Calculated properties

| Formula | Space group | Theory | Remark | V/N [Å³ per atom] | experimental value |
|---|---|---|---|---|---|
| Y$_{4}$SnC$_{2}$Bi | P-6m2, hexagonal | DFT-PBEsol | - | 22 | - |
| Ag$_{2}$Cu$_{7}$ | I4/mmm, tetragonal | SevenNet-0 (machine-learned potential) | - | 13 | - |
| Hf$_{3}$VS$_{4}$Se$_{4}$ | Pm, monoclinic | r2SCAN+D3(BJ) | - | 22 | - |
| RaCaScSbO$_{6}$ | F-43m, cubic | DFT-r2SCAN | - | 14 | - |
| YCoGe$_{2}$ | Cmcm, orthorhombic | DFT-PBEsol | - | 17 | - |
| RbLiWO$_{4}$ | I-4, tetragonal | r2SCAN+D3(BJ) | - | 18 | - |
| MnFe$_{5}$CoGe | Pm, monoclinic | MACE-MPA-0 (machine-learned potential) | - | 12 | - |
| monoclinic Mg6Hg4SeSTe8 | Pm | PET-OMAD-S (machine-learned potential) | - | 32 | - |
| GeC$_{2}$Sn$_{3}$Si$_{2}$ | P1, triclinic | DFT-r2SCAN | - | 19 | - |
| Ag4Al3 | R3m | DFT-r2SCAN | - | 17 | - |
| ZrRuSi | P2$_{1}$/m, monoclinic | r2SCAN+rVV10 | - | 16 | ZrRuSi (P-62m): volume 15.78 Å³/atom (diffraction) |
| HfZrCoSi$_{2}$ | C2/m, monoclinic | DFT-r2SCAN | - | 16 | - |
| tetragonal CsO2 | I4/mmm | DFT-r2SCAN | - | 23 | volume 24.55 Å³/atom (diffraction) |
| ScGa$_{2}$AlN$_{4}$ | Ama2, orthorhombic | DFT-PBEsol | - | 12 | - |
| InGaS$_{2}$Se | Cm, monoclinic | DFT-r2SCAN | - | 25 | - |
| Pd$_{2}$NiGe$_{4}$ | C2/m, monoclinic | MACE-MPA-0 (machine-learned potential) | - | 17 | - |
| Zr$_{5}$TiSn$_{2}$ | Pm, monoclinic | PET-OMAD-S (machine-learned potential) | - | 21 | - |
| Hf$_{3}$Ru$_{4}$Al | Pmmm, orthorhombic | MACE-MPA-0 (machine-learned potential) | - | 16 | - |
| Ba$_{2}$Ir$_{2}$Al$_{7}$In | P2/m, monoclinic | DFT-HSE06 | - | 22 | - |
| Ge$_{2}$Si | I4$_{1}$/amd, tetragonal | DFT-r2SCAN | - | 22 | - |
| Cu$_{4}$CoSn$_{2}$S$_{7}$ | C2, monoclinic | PET-OMat-S+D3(BJ) (machine-learned potential) | not the ground state | 19 | - |
| CdIn$_{2}$SiAs$_{4}$ | I-42m, tetragonal | vdW-DF-cx | - | 27 | - |
| Zn$_{4}$Cd$_{2}$SnO$_{8}$ | I4/mmm, tetragonal | DFT-HSE06 | - | 12 | - |
| HfTa | Pm-3m, cubic | HISS | - | 20 | - |